Calculated properties

Crystal & Space group & System & experimental value & Theory & Remark & Result \\
\hline
rhombohedral ZnMgO$_{2}$ (11$\bar{2}$0) surface & #166 & 4.5 Å slab & ZnMgO2 (alloy, P63mc): band gap 4.5 eV (film) & HSE06@PBE & - & computed smallest valence-to-conduction band gap at the same k-point 1.987 eV \\
rhombohedral CdGeBr$_{6}$ & #146 & two-dimensional structure, 2-layer stack & - & PBE+D3(BJ) & - & energy of cleavage 0.21 J/m2 \\
orthorhombic Li$_{2}$K$_{4}$AsP & #38 & - & - & DFT-PBE & - & mean atomic volume 29.8 Å3/atom \\
monoclinic Ga$_{2}$InAlO$_{6}$ & #8 & - & - & DFT-PBEsol & - & formation energy per atom -2.08 eV/atom \\
rock-salt TiN & Fm-3m & (001) surface, 8.5 Å film & - & AM05 & - & DOS near E$_{F}$ (about ±0.2 eV) 0.553 states/eV per atom \\
trigonal SiSn & #156 & Sb$_{\mathrm{Sn}}$ center (site 1 of 3), substitution level 1/12 & - & DFT-PBE & - & cell parameter a 4.276 angstrom; c-axis lattice parameter 10.61 angstrom; average nearest-neighbor distance at the 4-coordinate dopant site 2.668 angstrom; volumetric strain based on volume per atom 0.484 % \\
hexagonal MoHfN$_{2}$ (11$\bar{2}$0) surface & #187 & 3.6 Å slab & - & PW91 & doubtful: it includes the strain energy of another functional's geometry & γ$_{surf}$ 1.44 J/m2 \\
monoclinic Ge$_{4}$O$_{2}$SeTe & #6 & - & - & r²SCAN+rVV10 & - & average distance from O to its 3 nearest neighbors 2.035 angstrom \\
monoclinic Cd$_{4}$Se$_{3}$S & #8 & - & - & DFT-PBEsol & - & mean atomic volume 27.8 Å3/atom \\
trigonal GaInP$_{2}$ (11$\bar{2}$0) surface & #156 & 8.0 Å slab & - & DFT (r2SCAN) & - & average nearest-neighbor distance ⟨d$_{NN}$⟩ 2.380 angstrom; slab thickness d between the centres of the outermost atoms 6.665 angstrom; smallest interatomic separation 2.300 angstrom \\
2H-TaS2 & P63/mmc & sheet, 5 layers & TaS2 (P63/mmc): work function 5.6 eV & optB88-vdW & - & vacuum work function 6.22 eV \\
SnGe3 & R3m & In substituting for Ge (next to 1 Ge and 3 Sn), 1 in 21 & - & DFT-PBE & - & substitution energy E$_{sub}$ 0.72 eV \\
tetragonal SnZrBa$_{2}$O$_{6}$ & #123 & H$_{\mathrm{i}}^{×}$ center, relative to the pure elements, supercell of 30 atoms & - & DFT (r2SCAN) & - & defect formation enthalpy ΔH$_{f}$ 2.97 eV \\
rhombohedral Fe$_{6}$LiGe$_{4}$ (0001) surface & #166 & 12.7 Å slab & - & DFT-PBEsol & - & average nearest-neighbor distance ⟨d$_{NN}$⟩ 2.431 angstrom; slab thickness d between the centres of the outermost atoms 11.53 angstrom; smallest interatomic separation 2.412 angstrom \\
rhombohedral chromium tribromide & - & two-dimensional structure, layer count 1 & - & r²SCAN+rVV10 & - & magnetization M 0.75 μB per atom \\
EuB6 & Pm-3m & (110) surface, 11.7 Å film & - & PET-OMat-S (machine-learned potential) & - & γ$_{surf}$ 2.64 J/m2 \\
Na3As-type sodium antimonide & - & O$_{\mathrm{i}}^{×}$ center, calculated in a cell of 24 atoms & undoped Na3Sb (α, P63/mmc): band gap 1.1 eV & PBE+D3(BJ) & - & computed largest eigenvalue gap in the neighborhood of the Fermi level 0.461 eV; computed E$_{LUMO}$ − E$_{HOMO}$ 0.461 eV \\
monoclinic ZnMg$_{3}$Si$_{4}$O$_{12}$ & #5 & - & - & PBE+D3(BJ) & doubtful: it includes the strain energy of another functional's geometry & ΔE$_{mix}$ vs. C2/c MgSiO$_{3}$ and C2/c ZnSiO$_{3}$ -26.86 meV per atom \\
TiNb2CN2 & Imm2 & (010) surface, 6.5 Å film & - & optB88-vdW & - & DOS near E$_{F}$ (about ±0.2 eV) 0.397 states/eV per atom \\
monoclinic Al$_{2}$GaAsSb$_{2}$ & #6 & - & - & DFT-PBE & - & cell parameter a 6.033 angstrom; unit-cell edge length b 4.296 angstrom; c-axis lattice parameter 12.91 angstrom \\
Zr2NbN3 & P-3m1 & (10-10) surface, 11.0 Å film & - & DFT-PBEsol & - & average nearest-neighbor distance ⟨d$_{NN}$⟩ 2.137 angstrom; slab thickness d between the centres of the outermost atoms 9.765 angstrom; smallest interatomic separation 1.957 angstrom \\
C40 niobium disilicide (0001) surface & #181 & 11.0 Å slab & NbSi2 (P6222): work function 4.18 eV (298 K) & DFT-PBE & - & vacuum work function 4.07 eV \\
VNbC2 & P-6m2 & - & - & DFT (r2SCAN) & - & DOS near E$_{F}$ (about ±0.4 eV) 0.518 states/eV per atom; spin polarization around the Fermi energy 11.71 %; largest atomic spin magnetic moment 0.634 Bohr magnetons \\
rhombohedral TiNaO$_{2}$ & #160 & V$_{\mathrm{O}}^{×}$ center (3-fold site), calculated in a cell of 28 atoms & - & DFT-PBEsol & - & DOS near E$_{F}$ (about ±0.4 eV) 0.444 states/eV per atom \\
rhombohedral SnGeSeTe & #160 & I$_{\mathrm{Te}}$ center, substitution level 1/7 & - & DFT-PBE & doubtful & substitution energy E$_{sub}$ 0.16 eV \\
monoclinic aluminum phosphate (001) surface & #4 & 9.0 Å slab & - & vdW-DF-cx & doubtful: it includes the strain energy of another functional's geometry & γ$_{surf}$ 0.99 J/m2 \\
ScCoSi & Pnma & (010) surface, 4.0 Å film & - & DFT-PBEsol & - & average nearest-neighbor distance ⟨d$_{NN}$⟩ 2.290 angstrom; slab thickness d between the centres of the outermost atoms 2.212 angstrom; smallest interatomic separation 2.199 angstrom \\
vacancy-ordered double perovskite cesium hexachlorostannate (111) surface & - & 11.9 Å slab & bulk Cs2SnCl6 (vacancy-ordered double perovskite, Fm-3m): band gap 3.9 eV & HSE06@PBE & - & computed smallest valence-to-conduction band gap at the same k-point 4.204 eV \\
WMoC2 & Pmm2 & neutral C vacancy (next to 4 Mo and 2 W), 32-atom cell, from the pure elements & - & DFT-PBEsol & - & defect formation enthalpy ΔH$_{f}$ 2.51 eV \\
trigonal NbTiC & #156 & - & - & DFT-PBE & - & formation energy per atom -0.59 eV/atom \\
cubic SiGe$_{7}$ & #215 & - & - & GFN1-xTB (tight binding) & - & arithmetic mean of the Voigt and Reuss shear moduli 34.66 GPa; E$_{Hill}$ 89.10 GPa; mixing energy relative to Si and Ge in the Fd$\bar{3}$m structure -18.91 meV per atom; Poisson's ratio ν$_{H}$ in the Hill approximation 0.285; theoretical Vickers hardness (H$_{v}$, empirical model) 5.234 GPa; v$_{L}$ (polycrystal) 4.990 km/s \\
hexagonal NbTaN$_{2}$ & #187 & - & - & PET-OMat-S (machine-learned potential) & - & softest optical mode frequency at q = 0 (negative if unstable) 170.3 cm^-1 \\